Formula & Space group & experimental value & Theory & Theoretical energy gap [eV] \\
\hline
Tl2ThCl6 & P-3m1 & - & HSE06 & 5.31 \\
RbBr2Cl & R3m & - & HSE06 & 3.25 \\
SrZn2P2 & P-3m1 & band gap = 1.7 eV (powder, diffuse reflectance) & DD-r²SCANH with spin-orbit coupling & 1.57 \\
rubidium azide (RbN3) & P4/mmm & - & HSE06 & 5.04 \\
VCoP2 & P63/mmc & - & r²SCAN & 0.00 \\
AuGa4 & Ccce & - & r²SCAN & 0.00 \\
Pb3LaO4Cl & I4mm & - & r²SCAN+rVV10 & 2.52 \\
aluminum phosphate (AlPO4) & C222_1 & AlPO4 (phase not stated): optical gap = 8.1 eV & HSE06 & 7.59 \\
SrTeI & P2_1/c & - & HSE06 & 1.08 \\
Cs2NaBi & P6_3/mmc & - & HSE06 & 0.61 \\
LuOAt & P2_1/m & - & r²SCAN+D4 & 2.54 \\
CsSbO2 & C2/c & - & HSE06 & 3.46 \\
AgGa2SbTe2 & Cmc2_1 & - & HSE06+D3 & 0.77 \\
LiAlTe2 & I-42d & - & HSE06 & 3.12 \\
CaSb2S3I2 & C2/m & - & HSE06 & 2.01 \\
Ti2O3(SO4) & F222 & - & HSE06 & 4.26 \\